Computed values

We ran DFT (LDA) on Co<sub>4</sub>GeTi (space group P-6m2, #187) (at a pressure of 20 GPa) and found that its calculated bandgap is 0.00 eV.

Experimentally, IrSi (Pnma) has a volume of 13.99 Å³/atom (diffraction). When iridium monosilicide (space group Pm-3m, #221) is calculated with DFT (r2SCAN), the volume is 13.3 A^3/atom.

When Ag<sub>6</sub>GeCrS<sub>8</sub> (space group Pm, #6) is calculated with PET-OMat-S (machine-learned potential), the wavenumber of the lowest-lying optical phonon at the Brillouin zone centre (negative if imaginary) is 26.11 cm-1.

Measurements on ZnTh2 (I4/mcm) find a volume of 27.33 Å³/atom (diffraction). When ZnTh<sub>2</sub> (space group I4/mcm, #140) is calculated with DFT (PBEsol), the volume is 25.7 A^3/atom.